Task: estimate the r²SCAN+SOC result for Ba₂InSr (space group P4/mmm).
Answer: density of states within about 0.2 eV of the Fermi level 0.845 states/eV per atom and mean Fermi velocity 3.014 10⁵ m/s

Q: What does r²SCAN+D3(BJ) give for β-vanadia?
A: The volume is 11.2 Å³ per atom.
In experiments on V2O5 (Pmmn), the volume is 12.91 Å³/atom (diffraction).

Q: What does BLYP give for AlHf₂Rh₆Sc₃ (space group Immm)?
A: The density of states within about 0.4 eV of the Fermi level is 0.595 states/eV per atom.

Q: What does DD-RSH-CAM give for InN₂Sc (space group R3m) (-1.5% biaxial strain in the (0001) plane)?
A: The calculated band gap is 2.38 eV.

Task: estimate the DFT (PBEsol) result for MgTiRuIr (space group F-43m) (+2% biaxial strain in the (111) plane, other dimensions held) (remark: without LO-TO splitting).
Answer: highest zone-center phonon frequency 338 cm⁻¹

Task: estimate the HSE06 hybrid DFT result for Cl₄K₂Te (space group I4/mmm).
Answer: volume 32.7 Å³ per atom

Task: estimate the EAM (force field) result for L10 FeNi (+3% uniaxial strain along [100], other dimensions held).
Answer: energy relative to the unstrained cell 13.24 meV/atom and uniaxial stress, positive in tension 12.46 GPa

Task: estimate the r2SCAN meta-GGA result for CuLi₅O₄ (space group C2/m).
Answer: calculated smallest direct gap 1.621 eV

Q: What does r2SCAN meta-GGA give for Hg₃I₃N (space group Pm) (remark: without LO-TO splitting)?
A: The highest zone-center phonon frequency is 522 cm⁻¹.

Task: estimate the r2SCAN meta-GGA result for Ga5P4As (space group I-4m2).
Answer: formation energy -0.50 eV per atom

Q: What does AM05 give for Mo₃N₄W (space group P6̄m2) (+1.6% uniaxial strain along [11-20], other dimensions held)?
A: The density of states within about 0.2 eV of the Fermi level is 0.530 states/eV per atom.

Task: estimate the r²SCAN+rVV10 result for AgNNi₃ (space group Pm3̄m) (+3% biaxial strain in the (001) plane).
Answer: calculated band gap 0.00 eV

Q: What does rSCAN give for ZnSiN₂ (zinc silicon nitride) (space group I4̄2d) (+2.4% biaxial strain in the (001) plane, other dimensions held)?
A: The calculated band gap is 3.41 eV.

Task: estimate the HSE06 hybrid DFT result for Sn6SiO8 (space group F-43m).
Answer: calculated band gap 2.25 eV

Task: estimate the HSE06 hybrid DFT result for BaCaAs2 (space group P-6m2) (+2% uniaxial strain along [1-100]).
Answer: lowest optical phonon at the zone centre (negative if imaginary) 95.04 cm⁻¹

Q: What does r2SCAN meta-GGA give for InAl3As4 (space group P-43m)?
A: The volume is 24.1 Å³ per atom.

Q: What does HSE06 hybrid DFT give for InAlO3 (space group Pmn21)?
A: The calculated smallest direct gap is 3.175 eV.

Q: What does r²SCAN+SOC give for CdMgSeTe (space group R3m) (remark: doubtful: it includes the strain energy of another functional's geometry)?
A: The formation energy is -0.95 eV per atom.

Task: estimate the DFT (PBEsol) result for M'-lutetium tantalate.
Answer: lowest optical phonon at the zone centre (negative if imaginary) 99.45 cm⁻¹, mean lattice thermal conductivity at 300 K 4.787 W/(m K) and mean lattice thermal conductivity at 300 K with a single isotope of each element 4.789 W/(m K)

Q: What does rVV10 give for AsBrSe (space group P2₁/m) (on the lattice of AsSeCl) (remark: without LO-TO splitting)?
A: The highest zone-center phonon frequency is 247 cm⁻¹.

Task: estimate the r2SCAN meta-GGA result for Ca₆S₅ (space group C2/m).
Answer: formation energy -2.21 eV per atom

Q: What does r2SCAN meta-GGA give for Al₂Ga₃InP₆ (space group Pmm2)?
A: The hole mass (harmonic mean over directions) is 0.389 m_e, the shear modulus (Hill average) is 51.31 GPa, the Young's modulus (Hill average) is 128.2 GPa, the Poisson's ratio (Hill average) is 0.250 and the Vickers hardness (empirical estimate) is 7.748 GPa.

Q: What does DFT-LDA give for BiFe₂NaO₆ (space group R3)?
A: The density of states within about 0.4 eV of the Fermi level is 0.321 states/eV per atom, the spin polarisation near the Fermi level is -11.55 % and the largest spin moment on one atom is 3.318 μB.

Task: estimate the DFT (PBEsol) result for Sc₂Te₃ (scandium(III) telluride) (space group C2/c).
Answer: density of states within about 0.2 eV of the Fermi level 0.079 states/eV per atom

Q: What does TASK give for CuP₂Sc₃Te₂ (space group P4̄m2)?
A: The mean electron effective mass is 1.54 electron masses.

Q: What does HSE06 hybrid DFT give for cubic zirconium(IV) nitride (+1% biaxial strain in the (110) plane, other dimensions held)?
A: The mean distance to the nearest neighbour is 2.202 Å, the shortest distance from N to its first shell of neighbours is 2.202 Å and the longest distance from N to its first shell of neighbours is 2.682 Å.

Q: What does r²SCAN+D3(BJ) give for CoO₂ (cobalt dioxide) (space group R3̄m)?
A: The density of states within about 0.4 eV of the Fermi level is 0.660 states/eV per atom, the spin polarisation near the Fermi level is -85.66 % and the largest spin moment on one atom is 0.693 μB.

Q: What does MACE-MPA-0 (machine-learned potential) give for As₂GaInO₈ (space group P1̄)?
A: The bulk modulus is 172 GPa.

Task: estimate the HSE06 hybrid DFT result for CuLaSb (space group P6̄m2) (on the lattice of LaPtSb).
Answer: density of states within about 0.2 eV of the Fermi level 0.662 states/eV per atom and mean Fermi velocity 3.896 10⁵ m/s

Q: What does r2SCAN meta-GGA give for Hg2Zn3S5 (space group R3m) (remark: without LO-TO splitting)?
A: The highest zone-center phonon frequency is 337 cm⁻¹.

Task: estimate the DFT-LDA result for CoGaGe (space group F4̄3m).
Answer: bulk modulus 154 GPa

Task: estimate the DFT (PBEsol) result for MnNi7 (space group Fm-3m) (-1.5% biaxial strain in the (001) plane).
Answer: lowest optical phonon at the zone centre (negative if imaginary) 139.5 cm⁻¹